Computed values

Nb₂V₄O₉ (P-3c1) was studied in r²SCAN+U, where its bulk modulus K equals 177 GPa.
In experiments on ZnS (F-43m), the bulk modulus is 77.1 GPa. zinc blende ZnS (F-43m) was studied in r2SCAN, where its bulk modulus K equals 78 GPa.
Within r2SCAN, luzonite-type InGa₃N₄ is found to have a bulk modulus K of 179 GPa.
Within r2SCAN, MgZr₂N₃ (P-3m1) is found to have a bulk modulus K of 210 GPa.
GaSiSe (R-3m) was studied in r²SCAN+rVV10, where its bulk modulus K equals 41 GPa.
Within r²SCAN+U, Ca₂La₂TaNbV₂O₁₂ (Pc) is found to have a bulk modulus K of 160 GPa.
Within r²SCAN+U, FeScF₅ (C2/c) is found to have a bulk modulus K of 99 GPa.
Sc₄Ga₄Ti₈TaNb₃Sb₄O₄₈ (Cm) was studied in r2SCAN, where its bulk modulus K equals 199 GPa.
Within r2SCAN, LaGe₃Sb₃Se₉S₃ (R3c) is found to have a bulk modulus K of 30 GPa.
Within r2SCAN, Ir₂Pt₆BeSi₃ (F-43m) is found to have a bulk modulus K of 240 GPa.
Within r²SCAN+rVV10, K₅Na₂Ca₂Te₃ (P-3m1) is found to have a bulk modulus K of 9 GPa.
When As2S3 (amorphous) is measured, the bulk modulus is 13 GPa. Within r²SCAN+rVV10, As2S3 (P21) is found to have a bulk modulus K of 15 GPa.
Within r²SCAN+U, YCuO2 (Pnnm) is found to have a bulk modulus K of 115 GPa.
Al4As2S3 (P1) was studied in r²SCAN+rVV10, where its bulk modulus K equals 49 GPa.
Within r²SCAN+U, Be₁₉CrO₂₀ (P4₂/mmc) is found to have a bulk modulus K of 221 GPa.
In2GaAlSiTe4 (P1) was studied in r²SCAN+rVV10, where its bulk modulus K equals 36 GPa.
Mn₂Co (P-3m1) was studied in r2SCAN, where its bulk modulus K equals 108 GPa.
Within r2SCAN, Y₆Sc₇Te₁₄ (R-3) is found to have a bulk modulus K of 58 GPa.
Within r2SCAN, Sc₄Si₃Se (Cmcm) is found to have a bulk modulus K of 99 GPa.
Within r²SCAN+rVV10, CsSnSb (P6₃mc) is found to have a bulk modulus K of 25 GPa.
Be₁₀O₇N₂ (R3m) was studied in r2SCAN, where its bulk modulus K equals 223 GPa.
Within r2SCAN, Cu₂₀Ge₃Si₃ (R3m) is found to have a bulk modulus K of 147 GPa.
Be₃CoS₄ (P-43m) was studied in r2SCAN, where its bulk modulus K equals 91 GPa.
Experiment gives ZnWO4 (P2/c) a bulk modulus of 145 GPa (wolframite, powder, high-pressure x-ray diffraction). ZnWO4 (P2/c) was studied in r2SCAN, where its bulk modulus K equals 161 GPa.